Th2(CN2)N2 (space group P-1, triclinic) was studied in r2SCAN+rVV10, where its density equals 8.32 g/cm³, its energy above competing phases equals 33 meV/atom and its cohesive energy equals 7.12 eV/atom.
RbNiWCl6 (space group Pmc21) was studied in r2SCAN+U+rVV10, where its volume equals 27.6 Å³ per atom.
Pm2Bi4O9 (space group C2/m, monoclinic) was studied in DFT-r2SCAN (remark: 4f levels left out), where its computed least direct gap equals 2.65 eV.
Within DFT-r2SCAN, EuPd2 (space group Fd-3m) is found to have a computed band gap of 0.00 eV.
Within r2SCAN+rVV10, KLaCd2S4 (space group R-3m) is found to have a net magnetic moment of 0.00 μB per atom.
K9Rh2O9 (space group P1, triclinic) was studied in DFT-r2SCAN, where its density equals 3.09 g/cm³, its energy above competing phases equals 45 meV/atom and its cohesive energy equals 3.48 eV/atom.
Mn4Fe2BeAl (space group Pmm2, orthorhombic) was studied in r2SCAN+rVV10, where its volume equals 12.0 Å³ per atom.
Within r2SCAN+rVV10, Fe2HfBr10 (space group C2/m) is found to have a density of 4.87 g/cm³, an energy above competing phases of 25 meV/atom and a cohesive energy of 3.41 eV/atom.
NaMgI3 (space group C2/c, monoclinic) was studied in DFT-HSE06, where its computed least direct gap equals 4.29 eV.
Within r2SCAN+U, KNiSnO4 (space group C2, monoclinic) is found to have a computed least direct gap of 1.26 eV.
Mn5CoGa2 (space group Amm2, orthorhombic) was studied in DFT-r2SCAN, where its net magnetic moment equals 1.48 μB per atom.
EuHgGeSe4 (space group Ama2, orthorhombic) was studied in r2SCAN+rVV10, where its largest atomic moment equals 6.84 μB, its magnetisation equals 0.00 T and its lead of parallel spins over the best other order equals -3 meV per magnetic atom.
Fe3VO6 (space group Pna2_1, orthorhombic) was studied in r2SCAN+U, where its formation energy equals -1.88 eV per atom.
Within DFT-r2SCAN, SrRu3Ga2 (space group P6/mmm) is found to have a formation energy of -0.17 eV per atom.
Within r2SCAN+U, FeF2 (iron difluoride) (space group P-31m, trigonal) is found to have a largest atomic moment of 3.49 μB, a magnetisation of 0.43 T and a lead of parallel spins over the best other order of -20 meV per magnetic atom. In the lab, FeF2 (amorphous) shows a saturation moment per atom of 1.3 μB (film, approximate; saturated at high field, below 21 K, magnetization). In the lab, FeF2 (rutile, P42/mnm) shows an ordered moment of 3.93 μB (single crystal, for Fe, high-energy nonresonant magnetic x-ray diffraction).
Within LDA against the same structure, CsCdAs (space group P63/mmc) (compare: structure) is found to have an energy in LDA above the lower structure in its try's report of 51 meV per atom.
Mn2FeGaC (space group C2/m) was studied in DFT-r2SCAN, where its formation energy equals -0.11 eV per atom.
Within r2SCAN+rVV10, Ca5In2Te3Cl10 (space group R-3m) is found to have a volume of 28.6 Å³ per atom.
Within DFT-PBE, Mg5Be2B12 (space group R-3m, rhombohedral) is found to have a shear modulus of 115 GPa and a Young's modulus of 274 GPa.
NH4FeS2 (space group C2/c) was studied in DFT-r2SCAN, where its volume equals 13.2 Å³ per atom.
Na11Ni5O16 (space group Cm) was studied in r2SCAN+U, where its formation energy equals -1.24 eV per atom.
Zr5Pt3B (space group P6_3/mcm, hexagonal) was studied in DFT-r2SCAN, where its density equals 10.74 g/cm³, its energy above competing phases equals 66 meV/atom, its cohesive energy equals 6.67 eV/atom and its states at Fermi level equals 0.84 per eV per atom.
Within r2SCAN+U, tavorite-type Li2V(PO4)F is found to have a density of 3.06 g/cm³ and an energy above competing phases of 61 meV/atom.
Cs2HgSn (space group Cmme, orthorhombic) was studied in DFT-r2SCAN, where its volume equals 48.2 Å³ per atom.